Calculated properties

| formula | space group | system | theory | result | observed |
|---|---|---|---|---|---|
| Mg3Zn3SeTe5 | P3m1, #156 | - | PET-MAD-S 1.6 (machine-learned potential) | cell volume per atom 30.0 A^3/atom | - |
| S | C2221, #20 | biaxially strained by +0.75% in the (001) plane | rev-vdW-DF2 | calculated band gap 1.66 eV | unstrained S (Fddd): band gap = 2.65 eV (direct) |
| h-MgO | - | - | GGA-PBEsol | cell volume per atom 11.1 A^3/atom | MgO (Fm-3m): volume = 9.35 Å³/atom (300 K, diffraction) |
| GeSi2 | I-4m2, #119 | - | PET-OMAD-S (machine-learned potential) | K0 81 GPa | - |